DFT results

Compound & Space group & System & Theory & Remark & Result & expt. \\
\hline
K$_3$Na$_2$Hf$_3$Ti$_4$Te$_{14}$ & P-3m1 & - & r²SCAN & - & E$_f$ -1.01 eV per atom & - \\
NaPdZn & Amm2 & - & r²SCAN & - & E$_f$ -0.37 eV per atom & - \\
W$_5$AuBi & R3m & - & r²SCAN & - & net magnetic moment μ 0.00 Bohr magnetons per atom & - \\
MnCoGe & P6$_3$mc & - & r²SCAN & the magnetic order is undecided & largest site-resolved magnetic moment 3.60 Bohr magnetons; magnetisation μ$_{0M}$ 1.33 T; Fermi-level spin polarization magnitude 14 %; energy of the lowest non-ferromagnetic order relative to the ferromagnetic state 1.3 meV per magnetic atom & MnCoGe (Pnma): saturation moment per atom 1.387 μB (polycrystal, 5 K, SQUID magnetometry); MnCoGe (hexagonal Ni2In-type, P63/mmc): ordered moment 2.4 μB (for Mn, NMR) \\
Mg4VO5 & I4/m & start: HSE06 & spin-polarised G₀W₀@HSE06 (with PBEsol+U's spin-orbit coupling added) & - & SOC-corrected G₀W₀ bandgap (HSE06 starting point) 4.30 eV; CBM spin splitting (G0W0+SOC, HSE06 starting point) 0.00 eV; energy of the lowest unoccupied d state above the CBM (G0W0 on HSE06, with SOC) 1.77 eV & - \\
Ni3Pd4Zn & P4/mmm & - & GGA-PBEsol & - & net magnetic moment μ 0.34 Bohr magnetons per atom & - \\
BaZrO$_3$ (1 1 0) surface & I4/mcm & - & r²SCAN & - & VBM depth below vacuum 4.31 eV & - \\
Sr$_5$VSb$_4$ & P1 & - & r²SCAN & - & energy above the lowest-energy combination of other phases 45 meV per atom; atomisation energy per atom 3.47 eV per atom; D(E$_F$) 0.17 per eV per atom & - \\
BaCuO$_2$ & Pnma & - & r²SCAN+U & - & E$_f$ -1.89 eV per atom & - \\
HfFe$_3$Co$_8$Ga$_4$ & R-3m & - & r²SCAN & - & largest site-resolved magnetic moment 2.98 Bohr magnetons; magnetisation μ$_{0M}$ 1.01 T; Fermi-level spin polarization magnitude 28 %; energy of the lowest non-ferromagnetic order relative to the ferromagnetic state 12 meV per magnetic atom & - \\
LaCoGe$_2$ & Cmcm & - & r²SCAN & - & E$_f$ -0.66 eV per atom & - \\
Sb14B19N19Te14S7 & P3 & - & r²SCAN+rVV10 & - & average volume per atom 19.9 Å^3/atom & - \\
SrRh2Ge4 & C2/m & - & r²SCAN & - & average volume per atom 20.0 Å^3/atom & - \\
ZrTi2Ni3As & Pmm2 & - & r²SCAN & - & calculated density 7.30 g cm⁻³; energy above the lowest-energy combination of other phases 128 meV per atom; atomisation energy per atom 5.16 eV per atom; D(E$_F$) 0.55 per eV per atom & - \\
PaTiN$_3$ (1 0 0) surface & Pnma & - & r²SCAN & - & surface energy γ 1.36 J/m2 & - \\
Cr$_2$Se$_2$S (2 1 0) surface & Pbcn & - & r²SCAN+rVV10 & - & surface energy γ 0.98 J/m2 & - \\
Gd$_2$CrNiSi$_4$ (1 1 2) surface & Pmmn & - & r²SCAN & - & E$_{vac}$ − E$_F$ 3.83 eV & - \\
Mn$_3$Al & Pm-3m & - & r²SCAN & - & E$_f$ -0.14 eV per atom & - \\
BaSn2As2 & R-3m & start: HSE06 & G₀W₀@HSE06 with spin-orbit coupling & - & G₀W₀ margin of the topological class 0.08 eV; signed inversion gap at the G0W0 level (negative when bands are inverted) 0.08 eV & - \\
CoPd$_3$ & P-6m2 & - & r²SCAN & - & bulk elastic modulus 181 GPa & - \\
FeSbO4 & P-421m & - & r²SCAN+U & - & bulk elastic modulus 207 GPa & - \\
Y$_3$MnO$_6$ & P1 & - & r²SCAN+U & the magnetic order is undecided & largest site-resolved magnetic moment 3.40 Bohr magnetons; magnetisation μ$_{0M}$ 0.35 T; energy of the lowest non-ferromagnetic order relative to the ferromagnetic state 0.0 meV per magnetic atom & - \\
IrVO$_3$ & R3c & - & r²SCAN+U & - & calculated density 9.20 g cm⁻³; energy above the lowest-energy combination of other phases 191 meV per atom & - \\
CrN & P-6m2 & no spin & r²SCAN & - & calculated density 6.92 g cm⁻³; atomisation energy per atom 4.62 eV per atom; D(E$_F$) 0.724 per eV per atom & CrN (NaCl type, Fm-3m): density 6.1 g/cm³ (X-ray density, X-ray powder diffraction), cohesive energy 5.14 eV per atom \\